First-principles data

## ZrZn2 (space group P6/mmm)
r²SCAN results
volume: 17 Å³/atom
lab value: ZrZn2 (Fd-3m): volume 16.86 Å³/atom (diffraction)

## cerium disilicide (space group P6/mmm, #191)
r²SCAN results
volume: 20 Å³/atom

## LaMn3Ni3 (space group P63/mmc, #194)
r²SCAN results
volume: 16 Å³/atom

## strontium mononitride (space group C2/m, #12), spin polarisation off
r2SCAN+rVV10 results
volume: 21 Å³/atom

## K2Li4O3 (space group P4/nmm, #129)
r²SCAN results
volume: 11 Å³/atom

## vanadium monoxide (space group P63/mmc, #194)
HSE results
volume: 10 Å³/atom
lab value: VO (Fm-3m): volume 8.57 Å³/atom (diffraction)

## FeAu(CN)3 (space group Aem2, #39)
r²SCAN results
volume: 18 Å³/atom

## Ag3V2F14 (space group P3)
r2SCAN+U results
volume: 16 Å³/atom

## Li2BaTe2 (space group I4/mmm, #139)
HSEsol results
volume: 28 Å³/atom

## Li5Pd (space group P6322, #182)
r²SCAN results
volume: 16 Å³/atom

## SrU2Se4 (space group I-42d, #122)
GGA-PBE results
volume: 25 Å³/atom

## AgCuF5 (space group P-1, #2)
r²SCAN results
volume: 13 Å³/atom

## CaLaReO6 (space group Aea2)
r²SCAN results
volume: 15 Å³/atom

## Ba2N (space group R-3m)
rev-vdW-DF2 results
volume: 34 Å³/atom
lab value: volume 35.03 Å³/atom (293 K, diffraction)

## CuSnF6 (space group P-1, #2)
GGA-PBE results
volume: 15 Å³/atom
lab value: volume 13.44 Å³/atom (diffraction)

## LuAuO2 (space group P63/mmc)
r2SCANh results
volume: 16 Å³/atom